HSE06 hybrid DFT predicts that As2CuK5 (R-3m) has a calculated band gap of 1.46 eV.
r2SCAN meta-GGA gives CeNiP (P63/mmc) a plasma frequency of 1.14 eV, a rms Fermi velocity of 1.10 ×10⁵ m/s, a resistivity times mean free path of 57.2 ×10⁻¹⁶ Ω m², a lowest plasma frequency of 0.71 eV, a highest plasma frequency of 1.30 eV and a resistivity times mean free path along best axis of 47.4 ×10⁻¹⁶ Ω m².
r2SCAN+rVV10 predicts that InSe2V (Cm) has a hole mass (at 18° from a) of 0.59 m_e, a hole mass (along b) of 1.2 m_e and a hole mass (at 18° from the normal to the ab plane) of 2.0 m_e.
r2SCAN meta-GGA predicts that Rb2HgSe2 (Ibam) has a r2SCAN gap without the coupling of 1.79 eV.
HSE06 hybrid DFT gives F6PtRh (P-1) a calculated band gap of 2.15 eV.
r2SCAN+rVV10 gives Mn3TeS8 (R-3m) a states at the Fermi level of 0.23 per eV per atom.
HSE06 hybrid DFT predicts that cubic Hf3N4 (I-43d) has a calculated least direct gap of 1.95 eV, a calculated band gap with spin-orbit coupling of 1.83 eV and a calculated least direct gap with spin-orbit coupling of 1.83 eV. As measured, Hf3N4 (I-43d) has a band gap of 1.8 eV (cubic Th3P4 type, nearly direct; spectroscopy combined with theory, soft X-ray spectroscopy) and a band gap of 1.8 eV (at an unstated temperature, by x-ray absorption and emission).
r2SCAN meta-GGA gives Au2Ca8N3 (C2/m) a states at the Fermi level of 0.29 per eV per atom.